Computed values

LDA gives Ag2Zn2F7 (C2/m) (remark: doubtful: it includes the strain energy of another functional's geometry) an energy of formation of -1.8 eV/atom.

PBEsol predicts that Cs2NaNbOF5 (#107) has an energy of formation of -2.8 eV/atom.

MACE-MPA-0 (machine-learned potential) predicts that LuInC3N6 (#146) has an energy of formation of -0.4 eV/atom.

r2SCAN predicts that Ir2NiAg3 (#12) has an energy of formation of 0.4 eV/atom.

r2SCAN predicts that CaLaInSn (#38) has an energy of formation of -0.8 eV/atom.

r²SCAN-L predicts that Cd2Sn3ZnO6 (#99) (remark: doubtful: it includes the strain energy of another functional's geometry) has an energy of formation of -1.2 eV/atom.

OFR2 gives TaMoSi (#189) an energy of formation of -0.5 eV/atom.

PBEsol gives SrCa2YTe4 (#10) an energy of formation of -1.6 eV/atom.

r2SCAN predicts that CeSn (Pm-3m) has an energy of formation of -0.6 eV/atom.

PBEsol predicts that SrCaS4 (P4/nbm) has an energy of formation of -1.5 eV/atom.

PBEsol gives Ni6ZnGe (#187) an energy of formation of -0.2 eV/atom.

r2SCAN gives Sr4In6O12S (#217) an energy of formation of -2.1 eV/atom.

r2SCAN predicts that La2NiHfO6 (#148) (remark: not the ground state) has an energy of formation of -3.2 eV/atom.

PBEsol predicts that europium dicarbide (#15) has an energy of formation of 0.0 eV/atom. In the lab, EuC2 (phase not stated) shows a formation enthalpy of -15 kcal/mol (298 K).

WC predicts that Ag2SnBiTe4 (Imma) (Imma order with 46% unlike pairs) (remark: doubtful: it includes the strain energy of another functional's geometry) has an energy of formation of -0.1 eV/atom.

r2SCAN predicts that Mn2B3 (#194) has an energy of formation of -0.1 eV/atom.

PBEsol gives Ti6CoS2 (#189) an energy of formation of -0.9 eV/atom.

HSE06 gives Co5AlCu (#107) (remark: doubtful: it includes the strain energy of another functional's geometry) an energy of formation of -0.1 eV/atom.

rMS-RPBEl gives ReTiSe4 (#65) an energy of formation of -0.3 eV/atom.

r²SCAN+rVV10 predicts that NbW2S5Te (#8) (remark: doubtful: it includes the strain energy of another functional's geometry) has an energy of formation of -0.9 eV/atom.

r2SCAN gives SrRhHgGa2 (#123) an energy of formation of -0.4 eV/atom.

MACE-MPA-0 (machine-learned potential) predicts that Mg2AlO4 (#139) has an energy of formation of -2.4 eV/atom.

PBEsol gives NiAs-type PtSn (P63/mmc) an energy of formation of -0.6 eV/atom. When it is measured, the formation enthalpy is -117.2 kJ/mol (298 K, direct calorimetry).

r²SCAN+D3(BJ) predicts that ZrTa2S2Se4 (#156) has an energy of formation of -1.2 eV/atom.

MACE-MPA-0 (machine-learned potential) predicts that CuZn2GaTe4 (I-42m) has an energy of formation of -0.4 eV/atom.

r2SCAN predicts that L12 MnPt3 (Pm-3m) has an energy of formation of -0.5 eV/atom.

r2SCAN predicts that Ga3PAsSb (P3m1) (P3m1 order with 17% unlike pairs) has an energy of formation of -0.3 eV/atom.

PBEsol+D3(BJ) predicts that LaLuCu2O6 (#155) (remark: doubtful: it includes the strain energy of another functional's geometry) has an energy of formation of -2.0 eV/atom.

PET-OMAD-S (machine-learned potential) predicts that RhRu6 (#166) has an energy of formation of 0.1 eV/atom.

LDA gives C32H26N2O4 (#2) (remark: doubtful: it includes the strain energy of another functional's geometry) an energy of formation of -0.2 eV/atom.

HSE06 gives CoNi2Al (#123) (remark: doubtful: it includes the strain energy of another functional's geometry) an energy of formation of -0.4 eV/atom.

LDA gives VCrPt6 (#123) (remark: doubtful: it includes the strain energy of another functional's geometry) an energy of formation of -0.3 eV/atom.